We ran r2SCAN on the (100) surface of Ga5NAs4 in Imm2 (5.8 Å film) and found that its CBM depth below vacuum is 4.52 eV.
We ran r2SCAN on a Ti2V2Ir(110) slab in I4/mmm (8.6 Å thick layer) and found that its work function is 4.55 eV.
We ran HISS on an Ag2HgSiSeTe3(010) slab in Cm (8.8 Å thick layer) (remark: doubtful: it includes the strain energy of another functional's geometry) and found that its E_surf is 0.29 J m-2.
When Au2GeBi2 in P-1 is calculated with SevenNet-l3i5 (machine-learned potential) (remark: without LO-TO splitting), the maximum zone-center phonon frequency (no LO-TO splitting) is 169 1/cm.
We ran PBEsol on a Pb3S2Se(100) slab in Immm (8.4 Å thick layer) and found that its CBM depth below vacuum is 3.46 eV.
When an ordered PbS0.6Te0.4(010) slab in R-3m (4.3 Å thick layer) is calculated with PBEsol, the E_surf is 0.25 J m-2.
We ran r²SCAN+D4 on a neutral P-on-As antisite (site 2 of 2) in Ga4PAs3 in P-4m2 (32-atom cell) and found that its theoretical largest gap near EF is 1.286 eV and its theoretical E_LUMO − E_HOMO is 1.286 eV. When Ga4PAs3 (alloy, F-43m) is measured, the band gap is 1.72 eV (film, photoluminescence).
When substitutional C on the N site (C_{N}) (site 1 of 6) in Sc4InAlN6 in P3m1 (1 out of 24) is calculated with r2SCAN (remark: doubtful), the net μ_spin per cell is 0.191 μ_B and the maximum site-projected spin moment is 0.068 μ_B.